Simulation summary

[PBEsol] AgLiCl2(110) surface (space group P4/mmm, no. 123), 10.7 Å thin film: mean distance to the nearest neighbour = 2.583 Å, distance between the film's outermost nuclei = 8.454 Å, shortest distance between two atoms = 2.447 Å
[PBE] vacancy-ordered double perovskite cesium hexachloroplumbate(IV), (110) facet, 3.8 Å thin film: ionization energy = 7.1 eV
[PBE] SnPbSe2(11-20) surface (space group R-3m, no. 166), 8.7 Å thin film: mean distance to the nearest neighbour = 2.813 Å, distance between the film's outermost nuclei = 6.566 Å, shortest distance between two atoms = 2.781 Å
[PBEsol] NbCrN (space group P4/nmm): volume = 11 Å³/atom; vs expt.: volume = 11.36 Å³/atom (diffraction)
[SevenNet-l3i5+D3(BJ) (machine-learned potential)] α-PtO2 (space group P-3m1), sheet, 2 layers: cleavage energy = 0.7 J/m2
[rVV10] Li2CaSiO4 (space group I-42m): calculated band gap = 5.4 eV
[PBEsol] orthorhombic platinum silicide(001) surface, 8.9 Å thin film: mean distance to the nearest neighbour = 2.399 Å, distance between the film's outermost nuclei = 7.890 Å, shortest distance between two atoms = 2.369 Å
[HSE06+D3(BJ)] ordered Cd0.5Zn0.5O (space group P3m1, no. 156): calculated smallest direct gap = 1.472 eV
[PBEsol] NiSi2 (nickel disilicide), (111)-cut slab, approximately 9 Å thick, with V on the outermost Si sites: density of states within about 0.2 eV of the Fermi level = 0.734 states/eV per atom, spin polarisation near the Fermi level = 71.85 %, largest spin moment on one atom = 1.070 μB
[vdW-DF-cx] IrMn3(0001) surface (space group P63/mmc, no. 194), 8.0 Å thin film (remark: doubtful): density of states within about 0.2 eV of the Fermi level = 1.195 states/eV per atom
[PBE] Ta2Nb2CN3 (space group P3m1), neutral N vacancy (site 1 of 3), 32-atom cell: density of states within about 0.4 eV of the Fermi level = 0.363 states/eV per atom
[MACE-MPA-0 (machine-learned potential)] AgMg3 (space group Immm, no. 71): shear modulus (Hill average) = 15.63 GPa, Young's modulus (Hill average) = 41.98 GPa, highest zone-centre vibration of the computed cell = 262.5 cm⁻¹, Poisson's ratio (Hill average) = 0.343, longitudinal speed of sound in a polycrystal = 4.212 km/s, transverse speed of sound in a polycrystal = 2.061 km/s
[PBE] MnFeTe2 (space group P-3m1): net moment = 1.2 μB/atom
[r²SCAN] Ta2SiGe (space group Pmm2), Ga substituting for Si, 1 in 8: lattice constant a = 3.242 Å, lattice constant b = 4.050 Å, lattice constant c = 4.980 Å, mean distance from the doped site to its 12 nearest neighbours = 2.886 Å, change in volume per atom = 0.199 %
[MACE-MPA-0 (machine-learned potential)] Remeika phase Sn13Co4La3, In replacing Sn (12-fold site), 1-in-26 replacement: substitution energy = 0.0 eV
[HSE06@PBE] ordered Si1.5Ge0.5C(100) surface (space group C2, no. 5), 9.9 Å thin film: calculated smallest direct gap = 1.071 eV
[PBE] PtKCsCl3Br3(11-20) surface (space group R3m, no. 160), 7.5 Å thin film: electron affinity = 4.7 eV
[PET-OMat-S (machine-learned potential)] ZrHfSr2O6 (space group P4/mmm, no. 123): volume = 14 Å³/atom
[HSE06@PBE] ordered SnS1.5Se0.5(110) surface (space group Imm2, no. 44), 10.5 Å thin film: calculated smallest direct gap = 1.493 eV
[optB88-vdW] C49 titanium disilicide(001) surface, 5.3 Å thin film: density of states within about 0.2 eV of the Fermi level = 0.497 states/eV per atom
[PBE] ordered Zr0.4Ti0.6N (space group C2/m, no. 12), Sn replacing Ti (site 1 of 2), 1-in-9 replacement: density of states within about 0.4 eV of the Fermi level = 0.407 states/eV per atom
[PBEsol] MoRh (space group R-3m), Pt substituting for Rh, under -1% of biaxial strain in the (0001) plane ({111} on the underlying cubic axes), 1 in 16: lattice constant a = 2.694 Å, lattice constant c = 13.54 Å, mean distance from the doped site to its 12 nearest neighbours = 2.732 Å, change in volume per atom = 0.177 %
[LDA] CuPt-ordered GaP0.5As0.5(11-20) surface, 7.8 Å thin film: ionization energy = 5.3 eV
[PBEsol] ordered In0.5Ga0.5Sb(010) surface (space group Cm, no. 8), 5.7 Å thin film: work function = 4.4 eV
[PBE] Bi2As2Se3Te3, sheet (remark: doubtful): ionization energy = 5.6 eV
[PBEsol] AlNbTiC (space group P-6m2, no. 187), Hg replacing Al (next to 6 Al and 6 Ti), 1-in-8 replacement: substitution energy = 0.4 eV
[PET-OMAD-S+D3(BJ) (machine-learned potential)] Na3Li3Bi2 (space group P-6m2), (11-20) surface, 7.8 Å film: surface energy = 0.6 J/m2
[PBEsol] NiVP(110) surface (space group F-43m, no. 216), 9.5 Å thin film: density of states within about 0.2 eV of the Fermi level = 1.188 states/eV per atom, spin polarisation near the Fermi level = 59.48 %, largest spin moment on one atom = 1.653 μB
[HSEsol] HgCdSeTe(11-20) surface (space group R3m, no. 160), 6.7 Å thin film: calculated band gap = 1.8 eV
[MACE-MPA-0 (machine-learned potential)] Ti4CaSrBa2O12 (space group I4/mmm, no. 139): volume = 13 Å³/atom
[PBE] Ga2AlAu3Te6 (space group Cm, no. 8) (remark: doubtful: it includes the strain energy of another functional's geometry): energy of formation = -0.2 eV/atom
[PBE0] VHfO4 (space group P21, no. 4) (remark: doubtful): calculated widest gap near the Fermi level = 2.997 eV